{"compound": "tetragonal Bi1 Ga1 Ge1 S4", "space_group": "I-4m2, #119", "method": "PBE", "remark": "doubtful", "density of electronic states g(E) within roughly 0.2 eV on either side of the Fermi level [states/eV per atom]": 0.093}
{"compound": "Mg3SSe2", "space_group": "I-4m2", "method": "HSE06@PBE", "computed min. direct gap [eV]": 3.611}
{"compound": "rhombohedral zinc germanium phosphide", "space_group": "R3m, #160", "method": "PBEsol", "density of electronic states g(E) within roughly 0.2 eV on either side of the Fermi level [states/eV per atom]": 0.132}
{"compound": "cubic calcium hexaboride", "space_group": "Pm-3m, #221", "method": "PBEsol", "min. optical phonon freq. at Γ (imag. as negative) [cm^-1]": 118.6}
{"compound": "hexagonal Cs2 N2 Se1 Zn3", "space_group": "P6/mmm, #191", "method": "PBE", "D_calc [g/cc]": 3.820, "mean nearest-neighbour distance [Å]": 2.490, "cell length a [Å]": 6.335, "length of lattice vector c [Å]": 7.115, "Se-site bond length averaged over the 6 nearest neighbours [Å]": 3.658}
{"compound": "niobium diselenide", "system": "sheet, +1% uniaxial strain along the shortest lattice vector", "method": "PBE", "min. optical phonon freq. at Γ (imag. as negative) [cm^-1]": 140.0}
{"compound": "defect chalcopyrite mercury gallium selenide", "system": "+1.5% strain applied along the [001] axis", "method": "CHGNet 0.3.0+D3(BJ) (machine-learned potential)", "E_strain [meV atom⁻¹]": 0.372, "uniaxial normal stress (compression negative) [GPa]": 0.322}
{"compound": "WTeO3Se3", "space_group": "Cmm2", "system": "at 4 GPa", "method": "LDA", "computed E_g [eV]": 0.00}
{"compound": "tetragonal Al1 In2 Lu1", "space_group": "P4/mmm, #123", "system": "in the LuIn2Ga lattice", "method": "PBEsol", "stiffness matrix element C44 [GPa]": 36.22, "isotropic Poisson ratio (VRH)": 0.276, "v_L (polycrystal) [km s⁻¹]": 3.763, "isotropic aggregate V_S [km s⁻¹]": 2.094, "Debye temperature from elastic constants [K]": 250.0}
{"compound": "rutile tin dioxide", "space_group": "P42/mnm, #136", "system": "+3% strain applied along the [001] axis", "method": "rigid-ion Morse (force field)", "E_strain [meV atom⁻¹]": 11.21, "uniaxial normal stress (compression negative) [GPa]": 9.888}
{"compound": "tetragonal Nb1 S8 Ta1", "space_group": "P422, #89", "method": "MS2", "remark": "doubtful: it includes the strain energy of another functional's geometry", "ΔH_f [eV atom⁻¹]": -0.63}
{"compound": "ferroelectric sodium nitrite", "method": "MACE-MPA-0+D3(BJ) (machine-learned potential)", "volume per atom [Å³/atom]": 13.3, "lab value": "volume = 13.92 Å³/atom (diffraction)"}